Simulation summary

According to PBE+D3(BJ), a sheet of HfZrSe3Te in P21/m (2 layers) has a theoretical band gap of 0.00 eV.
Experiment gives bulk W (Im-3m) a band gap of 0 eV (a metal, no gap). According to GGA-PBE, a (110) slab of tungsten (W) in Im-3m (9.0 Å thick layer) has a theoretical band gap of 0.00 eV.
At the HSE06@PBE level, Zn3SO2(110) surface in Cmc21 (15.3 Å thick layer) shows a theoretical band gap of 3.07 eV.
Experimentally, bulk TlI (Cmcm) has a band gap of 2.87 eV (single crystal, 2 K, polarised reflectance). At the r2SCAN+rVV10 level, a sheet of thallium iodide (TlI) in Cmcm (N = 4 layers) shows a theoretical band gap of 2.51 eV.
In experiments on bulk LiSi2N3 (Cmc21), the band gap is 6.4 eV (powder). At the GGA-PBEsol level, the (110) surface of LiSi2N3 in Cmc21 (9.2 Å film) shows a theoretical band gap of 3.61 eV.
At the HSE06@PBE level, the (110) surface of GeSiO4 in I41md (4.3 Å film) shows a theoretical band gap of 4.89 eV.
In the lab, K3B2Ta3O12 (P-62m) shows a band gap of 4.0 eV (tungsten bronze). At the HSEsol level, K3B2Ta3O12 in P-62m shows a theoretical band gap of 4.08 eV.
At the HSE level, the (010) surface of TaVO5 in P21/m (9.3 Å film) shows a theoretical band gap of 2.62 eV.
Measurements on GaSe (P63/mmc) find a band gap of 2.3 eV (film, 3 layers, 77 K, scanning tunnelling spectroscopy). According to LDA, a sheet of beta-GaSe in P63/mmc (1 layer) has a theoretical band gap of 1.87 eV.
According to revPBE, HgZn3Te2Se2 in Cm has a theoretical band gap of 0.38 eV.
At the PBE0@PBE level, ZrSiC2(11-20) surface in P63mc (8.2 Å thick layer) (remark: doubtful: the cells may differ in a second way, such as a distortion that only some of them made, so their differences needn't come from the stated change) shows a theoretical band gap of 2.33 eV.
At the PBE0@PBE level, a (001) slab of rubidium fluorosulfite (RbSO2F) in P21/m (20.4 Å thick layer) shows a theoretical band gap of 6.44 eV.